Calculated properties

When Ce2Zn17 (R-3m, no. 166) is calculated with r²SCAN (remark: doubtful: it includes the strain energy of another functional's geometry), the ΔEf is -0.25 eV/atom.
Experiment gives unstrained CaMg2Bi2 (P-3m1) a hole mass of 0.46 m_e (single crystal, density-of-states mass from room-temperature Seebeck and Hall data). When CaMg2Bi2 (P-3m1, no. 164) (-0.5% biaxial strain in the (0001) plane) is calculated with PBE+D3(BJ), the harmonic average of the effective mass of holes over crystal directions is 0.118 m_0, the strain energy is 0.381 meV per atom and the average in-plane stress (tensile positive) is -0.440 GPa.
When RuCoNi2Si8 (Cmmm, no. 65) is calculated with GGA-PBE, the unit-cell parameter a is 7.771 angstrom, the lattice constant b is 10.97 angstrom, the c-axis lattice parameter is 3.843 angstrom, the volumetric mass density is 5.091 g/cm3, the average nearest-neighbor distance is 2.341 angstrom and the smallest first-neighbour distance of silicon is 2.327 angstrom.
We ran GGA-PBEsol on Hf2GeSn (R3m, no. 160) and found that its volumetric mass density is 10.44 g/cm3, its average nearest-neighbor distance is 2.754 angstrom, its unit-cell parameter a is 3.594 angstrom, its c-axis lattice parameter is 23.38 angstrom and its mean Hf-site bond distance (CN = 4) is 2.902 angstrom.